First-principles data

1. ordered Tl2CTe0.5Se0.25S0.25 [R3m], (11-20) biaxial strain, ε = -1%: HSE06 (remark: doubtful: it includes the strain energy of another functional's geometry) strain energy Es -5.401 meV per atom
2. ordered Zr0.5Ti0.5O2 [Cmmm], (001) biaxial strain, ε = +1%: r²SCANh calculated Eg^dir 3.493 eV [measured: unstrained Zr0.5Ti0.5O2 (alloy, Pbcn): band gap = 3.65 eV (diffuse reflectance at room temperature)]